Calculated properties

crystal, space group, system, experimental value, method, remark, result
Ga2Na2Se3, C2/m, -, -, GGA-PBE, -, length of lattice vector a 6.962 Å; b lattice parameter 12.06 Å; unit-cell parameter c 8.730 Å
GaTi2SeS2, C2, "(100) slab, film 7.1 angstroms in thickness", -, GGA-PBEsol, -, mean nearest-neighbor separation 2.416 Å; slab thickness d between the centres of the outermost atoms 6.187 Å; smallest interatomic separation 2.289 Å
rock-salt lead sulfide, -, "(001) slab, film 11.8 angstroms in thickness", "bulk PbS (Fm-3m): band gap 0.41 eV (powder, diffuse reflectance)", GGA-PBE, -, computed band gap 1.27 eV
Cu2ScPS2, I4/mmm, -, -, PET-OMat-S (machine-learned potential), -, atomic volume 18.5 Å³ per atom
Nb3TiZr2, P-6m2, -, -, GGA-PBEsol, -, enthalpy of formation 0.19 eV per atom
HfGeSn4N8, Pm, -, -, r²SCAN, -, ΔE_mix vs. P21/m GeSn2N4 and P21/m HfSn2N4 27.33 meV/atom
Sc2InAl2N5, C2/m, -, -, SevenNet-l3i5 (machine-learned potential), -, bulk elastic modulus 186 GPa
CdSb (cadmium antimonide), Pbca, "(001) slab, film 8.5 angstroms in thickness", -, WC, -, ionization energy 4.44 eV
ordered Mg0.25Cd0.25Zn0.5O, Amm2, "(010) slab, film 8.0 angstroms in thickness", -, r²SCAN, -, mean nearest-neighbor separation 1.845 Å; slab thickness d between the centres of the outermost atoms 7.973 Å; smallest interatomic separation 1.758 Å
ordered Al0.75In0.25P0.5Sb0.5, Fmm2, -, -, GGA-PBEsol, -, electron effective mass 0.16 m0
ZnBaAsF, P4/nmm, "(100) slab, film 6.3 angstroms in thickness", -, PET-MAD-S 1.6 (machine-learned potential), -, specific surface energy 0.71 J/m²
MoZrN2, P-6m2, -, -, GGA-PBE, -, enthalpy of formation -0.86 eV per atom
HfPtGe2, Pmn21, "(100) surface, 3.8 Å film", -, GGA-PBEsol, -, mean nearest-neighbor separation 2.530 Å; slab thickness d between the centres of the outermost atoms 2.245 Å; smallest interatomic separation 2.464 Å
TiIn2MgN4, P-6m2, "(11-20) slab, film 8.8 angstroms in thickness", -, GGA-PBE, doubtful: it includes the strain energy of another functional's geometry, specific surface energy 1.23 J/m²
TiHfPbSrO6, Pmmm, -, -, PBE+U, -, electron effective mass 0.71 m0
IrRuV2O8, P2/m, -, -, BLYP, -, "near-Fermi-level density of states (DOS, window half-width ≈ 0.4 eV) 0.603 states/eV per atom; near-EF spin polarization 3.51 %"
Se (selenium), P3121, -, "band gap 1.8 eV (hexagonal selenium, quoted experimental value)", HSE06@PBE, -, computed maximum bandgap in the neighbourhood of the Fermi energy 1.062 eV; computed HOMO-LUMO gap 1.062 eV
GaAl2, I4/mmm, -, -, LDA, -, "near-Fermi-level density of states (DOS, window half-width ≈ 0.2 eV) 0.422 states/eV per atom"
ordered Hg0.5Zn0.5S0.5Te0.5, R3m, "point defect In_Hg, 1 out of 7", -, r²SCAN, -, length of lattice vector a 4.297 Å; unit-cell parameter c 20.65 Å; mean dopant–neighbour distance over the 4 closest atoms 2.607 Å; volume change per atom 1.103 %
AlInS3, R-3, "point defect Si_Al, 1 out of 6", -, PBE+D3(BJ), doubtful: it includes the strain energy of another functional's geometry, substitution energy 2.30 eV
AlInO3, C2/m, "(100) slab, film 18.9 angstroms in thickness", -, GGA-PBE, -, ionization energy 6.68 eV
Heusler GaPd2Li, Fm-3m, "(110) slab, film 6.3 angstroms in thickness", -, LDA, -, WF 4.16 eV
Sn2CuAu, R3, -, -, r²SCAN, -, computed band gap 0.00 eV
ZrAs2S6, P42/m, -, -, r²SCAN, -, atomic volume 27.8 Å³ per atom
SbNbSe4, P2/m, "ultrathin sheet, number of layers: 2", -, LDA, -, WF 5.57 eV
ZnO (zinc oxide), Imm2, -4.5% biaxial strain in the (110) plane, unstrained ZnO (phase not stated): band gap 3.2 eV (near room temperature), mBJ, -, computed maximum bandgap in the neighbourhood of the Fermi energy 2.448 eV; computed HOMO-LUMO gap 2.448 eV
1T-TaS2, P-3m1, "sheet, 1 layer", -, PBE+D3(BJ), -, mean nearest-neighbor separation 2.472 Å; z_max − z_min of the atomic positions 3.090 Å; length of lattice vector a 3.343 Å
ordered Zr0.2Ti0.8N, C2/m, "(100) slab, film 13.1 angstroms in thickness", -, r²SCAN, -, WF 3.82 eV
AlInScN3, P3m1, -, -, PET-OMAD-S (machine-learned potential), -, bulk elastic modulus 210 GPa
L12 PdFe3, -, "point defect V_Pd⁰, 32-atom supercell", -, GGA-PBE, -, "near-Fermi-level density of states (DOS, window half-width ≈ 0.4 eV) 1.144 states/eV per atom; near-EF spin polarization -64.92 %; net spin magnetisation per cell 67.43 μ_B; max. atomic spin moment ms 2.750 μ_B"
KHgAs, P63/mmc, -, "a = 4.506, c = 9.976 Å (diffraction)", GGA-PBEsol, -, length of lattice vector a 4.524 Å; unit-cell parameter c 9.947 Å
Mg2GeSiN4, Pc, "In substituting for Ge, 1 in 4", -, PBE+D3, -, net spin magnetisation per cell 1 μ_B; max. atomic spin moment ms 0.152 μ_B